First-principles data

According to SevenNet-0 (machine-learned potential), PtAu (P4/mmm) has an atomic volume of 16.8 Å³/atom.

At the DFT (PBEsol) level, the (11-20) surface of TiO2 (P6222) (12.4 Å film) shows an electron affinity (EA) of 4.09 eV. Measurements on TiO2 (rutile, P42/mnm) find an electron affinity of 4 eV.

According to DFT (LDA), Ba$_{2}$SrCl$_{6}$ (P$\bar{6}$2m) (remark: doubtful: it includes the strain energy of another functional's geometry) has a formation energy referenced to the P$\bar{6}$2m phases of BaCl$_{2}$ and SrCl$_{2}$ of -7.687 meV per atom.

According to DFT (PBEsol), As substituting for Ge (site 3 of 3) in Sn2Ge3Si3 (P3m1) (1 in 12) has a substitution energy of -0.06 eV.

According to DFT (PBEsol), ThB$_{12}$ (Fm$\bar{3}$m) has a calculated E$_{g}$ of 0.00 eV.

At the PBE+D4 level, a (110) film of InP (about 10 Å thick) shows an electron affinity (EA) of 4.04 eV.

According to HSE06@PBE, the (001) facet of stishovite (SiO$_{2}$) (d$_{slab}$ = 8.1 Å) has a calculated E$_{g}$ of 4.55 eV. When bulk SiO2 (P42/mnm) is measured, the optical gap is 8.75 eV (single crystal, 290 K, optical absorption threshold).

According to DFT (PBEsol), RbKSe$_{3}$ (Cm) has an effective mass of electrons of 0.52 m0.

At the DFT (PBE) level, chalcopyrite CuInTe$_{2}$ shows a formation enthalpy of -0.28 eV atom⁻¹. As measured, it has a formation enthalpy of -107.1 kJ/mol.

According to DFT (LDA), a neutral Ge vacancy in PbGeO4 (Pmn21) (24-atom cell) has a M$_{tot}$ per cell of 4.003 μ_B and a largest local spin magnetic moment μ$_{spin}$ of 0.711 μ_B.

At the DFT (PBE) level, N$_\text{O}$ (4-fold site) in orthorhombic BaPbO$_{3}$ (N doping level: 8.33%) shows a unit cell dimension a of 6.167 angstrom, a lattice parameter b of 8.702 angstrom, a unit cell dimension c of 6.248 angstrom, a doped-site bond distance d$_{avg}$, averaged over the 2 nearest neighbours of 2.255 angstrom and a ΔV/V (per-atom volumes) of 1.324 %.

According to DFT (PBE), CuAl$_{3}$ (010) (R$\bar{3}$m) (d$_{slab}$ = 7.0 Å) (remark: doubtful: it includes the strain energy of another functional's geometry) has a surface energy σ of 0.98 J m⁻².

At the DFT (r2SCAN) level, Nb$_\text{Ti}$ in Ta$_{2}$TiMoC$_{2}$ (P3m1) (1 of 4 replaced) shows a unit cell dimension a of 3.084 angstrom, a unit cell dimension c of 9.708 angstrom, a doped-site bond distance d$_{avg}$, averaged over the 3 nearest neighbours of 2.168 angstrom and a ΔV/V (per-atom volumes) of 0.575 %.

According to PBE+D3(BJ), a free-standing 2D crystal of Hf$_{2}$ZrSe$_{6}$ (P$\bar{3}$1m) (2 ML) has a cleavage energy of 0.45 J m⁻².

According to DFT (PBE), the (11-20) surface of CSi3 (P3m1) (5.1 Å film) has a N(E) within ~0.2 eV of E$_{F}$ of 0.477 states/eV per atom.

At the DFT (PBE) level, Al$_{3}$N$_{2}$P (100) (Imm2) (d$_{slab}$ = 10.0 Å) shows an IP of 5.43 eV.

At the DFT (PBE) level, the (001) surface of rutile VO2 (P42/mnm) (5.7 Å film) shows an average nearest-neighbor distance of 1.776 angstrom, a slab thickness between the outermost nuclei of 4.489 angstrom and a min. internuclear distance of 1.744 angstrom.

At the DFT (PBEsol) level, a sheet of WTe2 shows an IP of 4.61 eV.

According to optB88-vdW, ZrGeHf$_{4}$O$_{12}$ (I222) (remark: doubtful: it includes the strain energy of another functional's geometry) has a formation energy referenced to the C222 phases of GeHf$_{2}$O$_{6}$ and ZrHf$_{2}$O$_{6}$ of -2.120 meV per atom.

According to PET-OMAD-S (machine-learned potential), Te$_\text{Sb}$ in ordered In$_{0.5}$Al$_{0.5}$P$_{0.5}$Sb$_{0.5}$ (R3m) (1 of 7 replaced) has a substitution energy of -0.50 eV.

At the DFT (PBEsol) level, FeNiB$_{2}$ (P2$_{1}$/m) shows a unit cell dimension a of 3.925 angstrom, a lattice parameter b of 3.017 angstrom, a unit cell dimension c of 5.199 angstrom, a mass density of 7.349 g cm⁻³, an average nearest-neighbor distance of 1.945 angstrom and a β (conventional cell) of 91.60 degrees.

At the MACE-MPA-0 (machine-learned potential) level, NbPt$_{2}$ (001) (Immm) (d$_{slab}$ = 4.2 Å) shows a surface energy σ of 1.89 J m⁻².

According to HSE06@PBE, ordered Ga$_{0.5}$Al$_{0.5}$P$_{0.5}$Sb$_{0.5}$ (11$\bar{2}$0) (R3m) (d$_{slab}$ = 4.1 Å) has a calculated E$_{g}$ of 2.31 eV.

At the DFT (PBEsol) level, LaTeF (100) (P4/nmm) (d$_{slab}$ = 6.4 Å) shows an electron affinity (EA) of 3.35 eV.

At the DFT (PBE) level, Al$_\text{Zn}$ in ordered Mg$_{0.5}$Zn$_{0.5}$S$_{0.75}$Te$_{0.25}$ (Amm2) (1 of 8 replaced) shows a substitution energy of 0.78 eV.

At the DFT (PBEsol) level, β-tin Si (001) (d$_{slab}$ = 10.6 Å) shows an E$_{vac}$ − E$_{F}$ of 4.42 eV. When Si (Fd-3m) is measured, the work function is 4.8 eV (single crystal, (001) face, clean 2x1 reconstructed surface, doping below 1e18 cm-3, photoemission yield spectroscopy).

At the DFT (r2SCAN) level, a free-standing 2D crystal of SnSb$_{2}$Te$_{4}$ (R$\bar{3}$m) (1 monolayer) shows an electron affinity (EA) of 4.16 eV.

At the DFT (LDA) level, CoCuAl (110) (F$\bar{4}$3m) (d$_{slab}$ = 7.7 Å) (remark: doubtful: it includes the strain energy of another functional's geometry) shows a surface energy σ of 1.11 J m⁻².

According to LAK, D019 YAl$_{3}$ (P6$_{3}$/mmc) has a N(E) within ~0.4 eV of E$_{F}$ of 0.305 states/eV per atom.

According to WC, A15 Ta$_{3}$Sb has a N(E) within ~0.4 eV of E$_{F}$ of 0.468 states/eV per atom.

According to DFT (r2SCAN), Ba$_{2}$IrO$_{4}$ (001) (I4/mmm) (d$_{slab}$ = 6.5 Å) has a N(E) within ~0.2 eV of E$_{F}$ of 0.470 states/eV per atom.

According to DFT (PBE), MnFeCo6 (Pmm2) (remark: doubtful) has a N(E) within ~0.4 eV of E$_{F}$ of 1.281 states/eV per atom, a spin polarization near the Fermi level of -23.81 % and a largest local spin magnetic moment μ$_{spin}$ of 2.434 μ_B.